{"compound": "ZnAsS", "space_group": "Pnma, orthorhombic", "method": "PBEsol", "E_form [eV/atom]": -0.27}
{"compound": "In5P3Sb2", "space_group": "Cm, monoclinic", "method": "PET-MAD-S 1.6 (machine-learned potential)", "E_form [eV/atom]": -0.28}
{"compound": "zinc-blende InP", "space_group": "F-43m", "method": "AM05", "remark": "doubtful: it includes the strain energy of another functional's geometry", "E_form [eV/atom]": -0.21, "measured": "formation enthalpy -70.2 kJ/mol (give or take 0.023, from red phosphorus, at 298 K, by solution calorimetry in liquid tin)"}
{"compound": "Li4H3O3Cl", "space_group": "P21/m, monoclinic", "method": "SevenNet-0 (machine-learned potential)", "E_form [eV/atom]": -1.66}
{"compound": "tantalum disulphide (TaS2)", "space_group": "R-3m, rhombohedral", "method": "PET-OMat-S (machine-learned potential)", "remark": "doubtful: it includes the strain energy of another functional's geometry", "E_form [eV/atom]": -1.02, "measured": "TaS2 (hexagonal): formation enthalpy -354 kJ/mol (298 K)"}
{"compound": "γ-gallium monoselenide", "space_group": "R3m, rhombohedral", "method": "PBE+D3(BJ)", "E_form [eV/atom]": -0.56, "measured": "GaSe (phase not stated): formation enthalpy -145 kJ/mol (single crystal, 298.15 K, combustion and synthesis calorimetry)"}
{"compound": "Sn3Si", "space_group": "P3m1, trigonal", "method": "PET-OMAD-S (machine-learned potential)", "E_form [eV/atom]": 0.11}
{"compound": "TiWCN", "space_group": "P3m1", "method": "PBE", "E_form [eV/atom]": -0.67}
{"compound": "Ca2Ir2SO5", "space_group": "Cm, monoclinic", "method": "PBE", "E_form [eV/atom]": -1.47}
{"compound": "PdPt2Ni", "space_group": "Pmmm, orthorhombic", "method": "PBE", "E_form [eV/atom]": -0.04}
{"compound": "chromium phosphorus tetrasulfide (CrPS4)", "space_group": "C2/m, monoclinic", "method": "SevenNet-0 (machine-learned potential)", "remark": "doubtful: it includes the strain energy of another functional's geometry", "E_form [eV/atom]": -0.43}
{"compound": "CdHgBe2S4", "space_group": "P3m1, trigonal", "method": "r2SCAN+D3(BJ)-ATM", "remark": "doubtful: it includes the strain energy of another functional's geometry", "E_form [eV/atom]": -0.76}
{"compound": "TiNbGe4", "space_group": "F222", "method": "PW91", "remark": "doubtful: it includes the strain energy of another functional's geometry", "E_form [eV/atom]": -0.34}
{"compound": "FeGaCl6", "space_group": "R3, rhombohedral", "method": "LDA", "remark": "doubtful: it includes the strain energy of another functional's geometry", "E_form [eV/atom]": -1.10}
{"compound": "Ta4NbMoC6", "space_group": "Cm, monoclinic", "method": "LDA", "E_form [eV/atom]": -0.52}
{"compound": "Mo2AsP", "space_group": "Pmc21, orthorhombic", "method": "PBE", "E_form [eV/atom]": -0.39}
{"compound": "Y2InCu3O6", "space_group": "C2/m, monoclinic", "method": "PBEsol", "E_form [eV/atom]": -2.01}
{"compound": "Al2PAs", "space_group": "R3m, rhombohedral", "method": "AM05", "remark": "doubtful: it includes the strain energy of another functional's geometry", "E_form [eV/atom]": -0.46}
{"compound": "CsSrBrCl2", "space_group": "P4mm, tetragonal", "method": "PET-MAD-S 1.6 (machine-learned potential)", "E_form [eV/atom]": -2.56}
{"compound": "In7Te10", "space_group": "R32", "method": "AM05", "remark": "doubtful: it includes the strain energy of another functional's geometry", "E_form [eV/atom]": -0.29}
{"compound": "FeCoO4", "space_group": "P2/m, monoclinic", "system": "freestanding sheet, 1 layer", "method": "LDA", "remark": "doubtful: it includes the strain energy of another functional's geometry", "E_form [eV/atom]": -1.27}
{"compound": "Al3N2P", "space_group": "P3m1, trigonal", "method": "AM05", "E_form [eV/atom]": -0.88}
{"compound": "Co3PtGeSi3", "space_group": "R3, rhombohedral", "method": "WC", "remark": "doubtful: it includes the strain energy of another functional's geometry", "E_form [eV/atom]": -0.45}
{"compound": "Al5InP4As2", "space_group": "Cm", "method": "PBEsol", "E_form [eV/atom]": -0.46}
{"compound": "Y2BNBr2", "space_group": "Cm, monoclinic", "system": "freestanding sheet, 1 layer", "method": "LDA", "remark": "doubtful: it includes the strain energy of another functional's geometry", "E_form [eV/atom]": -1.60}
{"compound": "Mn2P2As3Cl3", "space_group": "P31m, trigonal", "system": "freestanding sheet, 1 layer", "method": "rev-vdW-DF2", "E_form [eV/atom]": -0.20}
{"compound": "Ga2Al3As4Sb", "space_group": "R3m, rhombohedral", "method": "PBE", "E_form [eV/atom]": -0.36}
{"compound": "tin(IV) oxide (SnO2)", "space_group": "P3121, trigonal", "method": "SevenNet-l3i5 (machine-learned potential)", "E_form [eV/atom]": -1.32, "measured": "SnO2 (tetragonal, P42/mnm): formation enthalpy -580.7 kJ/mol (298 K)"}
{"compound": "PbSiGe18", "space_group": "Pm, monoclinic", "method": "PW91", "remark": "doubtful: it includes the strain energy of another functional's geometry", "E_form [eV/atom]": 0.05}
{"compound": "Cs4Au7Sn2", "space_group": "R-3m, rhombohedral", "method": "PBEsol+D3(BJ)", "remark": "doubtful: it includes the strain energy of another functional's geometry", "E_form [eV/atom]": -0.26}
{"compound": "Sn8Ge4PbSi3", "space_group": "P3m1, trigonal", "method": "PBEsol", "E_form [eV/atom]": 0.17}
{"compound": "La2FeAlO6", "space_group": "R-3, rhombohedral", "method": "PBE", "remark": "not the ground state", "E_form [eV/atom]": -2.80}